BaSrTi2O6 (Pmm2) (+2.25% uniaxial strain along [100]) was studied in DFT-PBEsol, where its longest distance from Ba to its first shell of neighbours equals 2.855 Å and its mean transverse strain equals -0.671 %.
Within DFT-PBEsol, the tin germanide SnGe11 (P3m1, trigonal) is found to have an elastic constant C44 of 34.36 GPa, a Poisson's ratio (Hill average) of 0.238, a Vickers hardness (empirical estimate) of 6.151 GPa, a longitudinal speed of sound in a polycrystal of 4.707 km/s, a transverse speed of sound in a polycrystal of 2.761 km/s and an elastic Debye temperature of 317.0 K.
Within vdW-DF-cx, hexagonal GeSb4Te7 is found to have a volume of 31.2 Å³ per atom.
Within PET-OMAD-S+D3(BJ) (machine-learned potential), B2Al2P3As (Amm2, orthorhombic) is found to have a lowest optical phonon at the zone centre (negative if imaginary) of 99.40 cm⁻¹.
Within DFT-PBE, Al2AsSb (R3m, rhombohedral) (+3% uniaxial strain parallel to [11-20]) is found to have a mean transverse strain of -0.727 %.
Within DFT-PBE, the iron cobalt boride FeCoB (Ima2, orthorhombic) (-2% isotropic strain within the (001) plane) is found to have a net moment of 1.01 μB per atom.
NASICON-type RbSn2P3O12 (+0.8% uniaxial strain parallel to [0001]) was studied in DFT-PBEsol, where its energy relative to the unstrained cell equals 0.287 meV/atom and its uniaxial stress, positive in tension equals 0.993 GPa.
Within DFT-PBEsol, Mg2GeSiO6 (R3, rhombohedral) (R3 ordering, 12% unlike pairs) is found to have a mean electron mass of 0.33 electron masses.
An ultrathin sheet of NiSBr was studied in DFT (LDA), where its lattice constant a equals 3.307 Å, its lattice constant b equals 4.540 Å, its mean distance to the nearest neighbour equals 2.258 Å, its height between the outermost atoms equals 5.272 Å, its shortest distance from S to its first shell of neighbours equals 2.206 Å and its longest distance from S to its first shell of neighbours equals 2.312 Å.
Within DFT-PBE, Y2Cl3Br3 (Pm, monoclinic) is found to have a calculated smallest direct gap of 3.330 eV.
Ge2SbGaTe5 (P3m1, trigonal) (P3m1 ordering, 30% unlike pairs) was studied in DFT (LDA), where its density of states within about 0.4 eV of the Fermi level equals 0.386 states/eV per atom.
Within PET-OMat-S (machine-learned potential), the manganese selenide MnSe (P63/mmc, hexagonal) (-0.5% uniaxial strain parallel to [0001]) is found to have a volume of 19.0 Å³ per atom. Experimentally, unstrained MnSe (P63mc) has a volume of 24.70 Å³/atom (diffraction).
trigonal Te (P3121) was studied in AM05 (remark: doubtful: so small a gap may close between the k-points), where its calculated band gap equals 0.03 eV. When it is measured, the band gap is 0.33 eV (0 K).
Within MACE-MPA-0 (machine-learned potential), Al4PAs2Sb (Pmm2) (on the lattice of Ga4PAs2Sb) is found to have a lowest optical phonon at the zone centre (negative if imaginary) of 71.16 cm⁻¹.
TaMnZn (Ama2) was studied in DFT-PBE, where its density of states within about 0.4 eV of the Fermi level equals 0.914 states/eV per atom.
the tungsten molybdenum selenide W3MoSe8 (P-6m2, hexagonal) was studied in HSE06@PBE, where its calculated smallest direct gap equals 1.935 eV.